Compound & Space group & System & Theory & Remark & Result & measured \\
\hline
V & Im-3m & - & DFT-PBEsol & - & volume 13.1 Å3/atom & volume 13.78 Å³/atom (diffraction) \\
Ga2 N5 Sc2 Y1 & R3m, no. 160 & - & LAK & - & hole conductivity effective mass (directional harmonic mean) 0.728 m₀ & - \\
GaVO4 & P-421m & - & GW (G₀W₀@PBEsol) & - & theoretical minimum direct energy gap 2.154 eV & - \\
Co1 Fe2 Ni1 & P4/mmm, no. 123 & - & DFT-PBEsol & - & DOS within ~0.2 eV of E_F 1.173 states/eV per atom; avg. Fermi velocity v_F 2.799 10⁵ m/s; electron spin polarization in an energy window around E_F 6.23 %; maximum local spin moment 2.265 μB & - \\
Ni2CoInBi & P3m1 & - & DFT-PBEsol & - & net magnetic moment μ 0.36 μ_B/atom & - \\
Ru3 Si3 V1 Zr2 & Amm2, no. 38 & under uniaxial strain of -1.5% in the [100] direction & DFT-PBEsol & doubtful & net magnetic moment μ 0.07 μ_B/atom & - \\
IrSi (iridium monosilicide) & Pm-3m, no. 221 & - & MACE-MPA-0 (machine-learned potential) & without LO-TO splitting & highest optical phonon frequency at Γ 93 cm-1 & - \\
O5 Ti1 W1 & Amm2, no. 38 & - & DFT-PBE & doubtful: the cell's symmetry or starting geometry may have kept it from a lower structure & DOS within ~0.2 eV of E_F 0.084 states/eV per atom & - \\
Cd5 S1 Se5 Zn1 & Pm, no. 6 & under uniaxial strain of +2.4% in the [010] direction & DFT-PBE & - & volume 28.3 Å3/atom & - \\
MoB2 (molybdenum diboride) & P6_3/mmc, no. 194 & +4.5% biaxial strain parallel to (11-20), zero out-of-plane strain & AM05 & - & DOS within ~0.2 eV of E_F 0.223 states/eV per atom & - \\
cubic Heusler Ni2MnGa & - & +4.5% isotropic strain within the (111) plane & DFT-PBEsol & - & theoretical energy gap 0.00 eV & unstrained Ni2MnGa (phase not stated): band gap 0 eV (metallic, no gap) \\
ordered W0.5Mo0.5 & Cmmm, no. 65 & +1% isotropic strain within the (010) plane & EAM (force field) & - & lowest q = 0 optical phonon frequency ν_opt (minus sign if imaginary) 143.3 cm-1 & - \\
LuNbO4 (lutetium niobate) & Cmmm, no. 65 & - & SevenNet-l3i5 (machine-learned potential) & - & volume 13.1 Å3/atom & - \\
Fe1 La2 O6 Sc1 & P4/mmm, no. 123 & pressurized to 20 GPa & DFT-PBEsol & - & net magnetic moment μ 0.22 μ_B/atom & - \\
Eu1 Li1 Sn1 & P6_3mc, no. 186 & - & PBE+U & - & formation energy per atom -0.51 eV atom⁻¹ & - \\
GaAl2B2As5 & Imm2 & - & DFT-r2SCAN & - & formation energy per atom -0.21 eV atom⁻¹ & - \\